Calculated properties

Calculations on rhombohedral Bi2Se3 (R-3m) with PBE+D3 yield a volume of 29.3 Å3/atom. When it is measured, the volume is 28.38 Å³/atom (diffraction).
Calculations on a sheet of Zr2S3Se (on the lattice of Mo2S3Se) with DFT-PBEsol yield a calculated E_g of 0.00 eV.
Calculations on LiAsO2 (P3m1) with SevenNet-0+D3(BJ) (machine-learned potential) (remark: without LO-TO splitting) yield a highest optical phonon frequency at Γ of 688 cm^-1.
Calculations on HgV2P4O14 (P-1) with PBE+U yield a magnetic moment of 0.19 μB/atom.
With DFT-PBE, we obtain for Pt2Ga3 (P-3m1) a mass per unit volume of 11.70 g cm⁻³, a mean nearest-neighbour distance of 2.557 angstrom, an a of 4.308 angstrom, a c of 5.293 angstrom and a mean bond length between the Pt site and its 11 nearest neighbours of 2.760 angstrom. Experiment gives it a = 4.22, c = 5.17 Å (D5_13).
With DFT-PBEsol, we obtain for Ta2WC3 (C2/m) (-2.4% uniaxial strain along [010]) a D(E) averaged from about 0.4 eV below to about 0.4 eV above E_F of 0.359 states/eV per atom and a σ (uniaxial, tension positive) of -11.37 GPa.
With DFT-PBE, we obtain for a sheet of WVSe4 (on the lattice of WMoSe4) an electron work function of 5.33 eV.
Calculations on a sheet of HfW2S3Se3 (+0.5% biaxial strain in its plane) with SevenNet-0 (machine-learned potential) (remark: without LO-TO splitting) yield a highest optical phonon frequency at Γ of 360 cm^-1.
Calculations on GdGaSn2 (I-42d) with PBE+U yield an a of 4.421 angstrom and a c of 42.61 angstrom.
Calculations on SrPbZr2O6 (Pmm2) (-1.6% biaxial strain in the (010) plane) with DFT-PBE yield a longest O–neighbour distance in the first coordination sphere of 2.156 angstrom and an out-of-plane strain normal to (010) of 1.082 %.
Calculations on a 2D form of MnI2 with DFT-PBE (remark: not the ground state; without LO-TO splitting) yield a highest optical phonon frequency at Γ of 198 cm^-1.
With GW (G0W0@PBE), we obtain for AsGa3N4 (P3m1) a calculated lowest direct band-gap energy E_dir of 0.885 eV.
With CHGNet 0.3.0 (machine-learned potential), we obtain for NaNbS2 (P63/mmc) a volume of 18.1 Å3/atom. When it is measured, the volume is 17.81 Å³/atom (diffraction).
Calculations on PbTiO2Te (P4mm) with SevenNet-l3i5 (machine-learned potential) yield a Voigt–Reuss–Hill shear modulus of 21.54 GPa, a modulus of elasticity (Hill average) of 58.42 GPa, an elastic stiffness coefficient c11 of 130.0 GPa, an elastic stiffness coefficient c12 of 69.08 GPa, an elastic stiffness coefficient c13 of 46.89 GPa and an elastic stiffness coefficient c33 of 69.46 GPa.
With PBE+D3(BJ), we obtain for ordered Sn0.5Si0.5O2 (I41md) (-0.5% uniaxial strain along [001]) a CBM effective mass of 0.27 m₀.
With DFT-PBE, we obtain for Pt2Au (P-3m1) a volume of 16.3 Å3/atom.
With MACE-MPA-0 (machine-learned potential), we obtain for orthorhombic LaScO3 (Pnma) (+3% uniaxial strain along [100]) a lowest zone-center optical phonon frequency (negative if imaginary) of 87.09 cm^-1.
Calculations on ZrWC2 (P-6m2) (-1.2% uniaxial strain along [1-100]) with SevenNet-0 (machine-learned potential) yield an energy difference ΔE with respect to the unstrained lattice of 1.255 meV atom⁻¹ and a σ (uniaxial, tension positive) of -2.813 GPa.
Calculations on AuBe (Pm-3m) with DFT-PBEsol yield a bulk elastic modulus of 167 GPa.
With LDA+SOC, we obtain for ordered GaTe0.5Se0.5 (Cm) a D(E) averaged from about 0.2 eV below to about 0.2 eV above E_F of 0.023 states/eV per atom.
With DFT-PBEsol, we obtain for NaLiSe2 (P63/mmc) a volume of 21.5 Å3/atom.
With SevenNet-0 (machine-learned potential), we obtain for SrFe2ZrO6 (P4/mmm) a volume of 11.6 Å3/atom.
With CHGNet 0.3.0 (machine-learned potential), we obtain for Al (Fm-3m) a bulk elastic modulus of 52 GPa. In the lab, it shows a bulk modulus of 75 GPa (adiabatic).
With DFT-PBE, we obtain for hexagonal delafossite YCuO2 (at 6 GPa) (remark: doubtful) a m_h* (harmonic average over directions) of 1.688 m₀.